Computed values

Compound; Space group; Case; Theory; Volume [Å³/atom]; lab value
Cd(NH3)2Cl2; Cmm2; -; r2SCAN+rVV10; 12; -
Mg10Pd11Au2; I4/mmm; -; r2SCAN meta-GGA; 16; -
Ba2Pd2In; Immm; -; r2SCAN meta-GGA; 28; -
BaCaSi; Pnma; -; r2SCAN meta-GGA; 33; -
Co5Si2B; I4/mcm; -; r2SCAN meta-GGA; 10; -
PbAlF5; C2/c; -; r2SCAN meta-GGA; 13; -
K4OBr2; I4/mmm; -; r2SCAN meta-GGA; 31; volume = 31.25 Å³/atom (diffraction)
W2P3; C2/m; -; r2SCAN meta-GGA; 16; -
rhodium(III) bromide; C2/m; -; r2SCAN+rVV10; 26; -
Ca2FeO3Cl; P4/nmm; -; r2SCAN+U+rVV10; 14; volume = 14.44 Å³/atom (diffraction)
Gd3YO6; R-3; -; r2SCAN meta-GGA; 16; -
Sr2NbMo3P4; P42/mcm; -; DFT (PBE); 20; -
Hg4OF6; P4_2/nmc; -; r2SCAN meta-GGA; 15; Hg4OF6 (P63mc): volume = 14.19 Å³/atom (diffraction)
Ni2GaGe2Sb; R-3m; -; r2SCAN meta-GGA; 17; -
YRe2SiC; Cmcm; -; r2SCAN meta-GGA; 16; -
W2N3; R-3m; -; r2SCAN meta-GGA; 11; -
EuMg2; P63/mmc; -; r2SCAN meta-GGA; 29; volume = 30.40 Å³/atom (diffraction)
LuNiF7; P21; no spin; r2SCAN+U; 12; -
CsCuTeS3; P213; -; r2SCAN+rVV10; 31; -
Cs5GdO4; P2_1; -; r2SCAN meta-GGA; 29; -
PbIF; P4/nmm; -; r2SCAN+rVV10; 26; volume = 26.33 Å³/atom (293 K, diffraction)
olivine-type LiScSiO4; -; -; r2SCAN meta-GGA; 11; volume = 10.70 Å³/atom (diffraction)
KAlTe2; I4/mcm; -; r2SCAN+rVV10; 32; -
Rb2HgF4; I4/mmm; -; rev-vdW-DF2; 21; -